[PBE0] Th7Rh3 in P63mc: lattice parameter a = 9.979 Å, unit-cell parameter c = 6.317 Å; vs lab value: a = 10.02 Å (D10_2)
[optB88-vdW] UO2 in Fm-3m: lattice parameter a = 5.422 Å; vs lab value: a = 5.47 Å (298 K)
[DFT-LDA] Cs2ZnGe3Te8 in P212121: lattice parameter a = 7.993 Å, b-axis length = 12.628 Å, unit-cell parameter c = 18.409 Å; vs lab value: a = 8.134, b = 13.114, c = 18.826 Å (293 K, diffraction, on the paper's own axes)
[BEEF-vdW] Na2Te in Fm-3m: lattice parameter a = 7.354 Å; vs lab value: a = 7.314 Å (antifluorite)
[r2SCAN+D4] Pt in Fm-3m: lattice parameter a = 3.930 Å; vs lab value: a = 3.92 Å (fcc)
[r2SCAN+rVV10] Eu3In2P4 in Pnnm: lattice parameter a = 6.549 Å, b-axis length = 15.943 Å, unit-cell parameter c = 4.272 Å; vs lab value: a = 6.699, b = 16.097, c = 4.271 Å (90 K, diffraction, on the paper's own axes)
[B3LYP] B2 TiNi in Pm-3m: lattice parameter a = 3.046 Å; vs lab value: a = 3.02 Å (CsCl type)
[LAK] A15 Nb3Ir: lattice parameter a = 5.207 Å; vs lab value: a = 5.133 Å (A15)
[r²SCAN] orthorhombic GeS: lattice parameter a = 10.827 Å, b-axis length = 3.596 Å, unit-cell parameter c = 4.552 Å; vs lab value: a = 10.494, b = 3.642, c = 4.305 Å (orthorhombic layered, single crystal, 300 K, single-crystal XRD, on the paper's own axes)
[revPBE] orthorhombic CaZrO3 in Pnma: lattice parameter a = 5.834 Å, b-axis length = 8.123 Å, unit-cell parameter c = 5.654 Å; vs lab value: a = 4.02 Å (perovskite, on the paper's own axes)
[r²SCAN] m-HfO2: lattice parameter a = 5.099 Å, b-axis length = 5.163 Å, unit-cell parameter c = 5.276 Å, interaxial angle β = 99.53 °; vs lab value: a = 5.117, b = 5.175, c = 5.291 Å (on the paper's own axes)
[rVV10] Bi2ZnB2O7 in Pba2: lattice parameter a = 10.951 Å, b-axis length = 11.062 Å, unit-cell parameter c = 4.966 Å; vs lab value: a = 10.823, b = 11.016, c = 4.884 Å (293 K, diffraction, on the paper's own axes)
[OFR2] zinc blende GaP: lattice parameter a = 5.439 Å; vs lab value: a = 5.45 Å (zincblende, table headed low temperature)
[RPBE] fcc Ni: lattice parameter a = 3.553 Å; vs lab value: a = 3.52 Å (fcc, 298 K)
[RPBE] NaSb in P21/c: lattice parameter a = 6.925 Å, b-axis length = 6.521 Å, unit-cell parameter c = 12.790 Å, interaxial angle β = 117.30 °; vs lab value: a = 6.8, b = 6.34, c = 12.48 Å (experimental cell quoted from Crystal Structures 1, on the paper's own axes)
[GGA-PBE] Y3Ga5O12 in Ia-3d: lattice parameter a = 12.412 Å; vs lab value: a = 12.273 Å (diffraction)
[revPBE] lacunar spinel GaV4Se8 in F-43m: lattice parameter a = 10.330 Å; vs lab value: a = 10.135 Å (diffraction)
[r2SCANh] Zn2P2S6 in C2/m: lattice parameter a = 5.968 Å, b-axis length = 10.339 Å, unit-cell parameter c = 7.008 Å, interaxial angle β = 106.37 °; vs lab value: a = 5.958, b = 10.325, c = 6.765 Å (monoclinic layered, single crystal, single-crystal XRD, on the paper's own axes)
[HSE06+D3] YB6 in Pm-3m: lattice parameter a = 4.047 Å; vs lab value: a = 4.08 Å (CaB6 type)
[HSE] barite-type BaCrO4: lattice parameter a = 9.081 Å, b-axis length = 5.608 Å, unit-cell parameter c = 7.354 Å; vs lab value: a = 9.117, b = 5.526, c = 7.335 Å (powder X-ray diffraction at ambient conditions, on the paper's own axes)
[optB86b-vdW] NbFeSb in F-43m: lattice parameter a = 5.922 Å; vs lab value: a = 5.953 Å (polycrystal, X-ray diffraction)
[BEEF-vdW] B2 TiRu in Pm-3m: lattice parameter a = 3.087 Å; vs lab value: a = 3.06 Å
[optB86b-vdW] Na6Si3OS8 in P21/c: lattice parameter a = 6.776 Å, b-axis length = 14.333 Å, unit-cell parameter c = 17.389 Å, interaxial angle β = 112.54 °
[BLYP] B2 ScCu in Pm-3m: lattice parameter a = 3.294 Å; vs lab value: a = 3.256 Å (diffraction)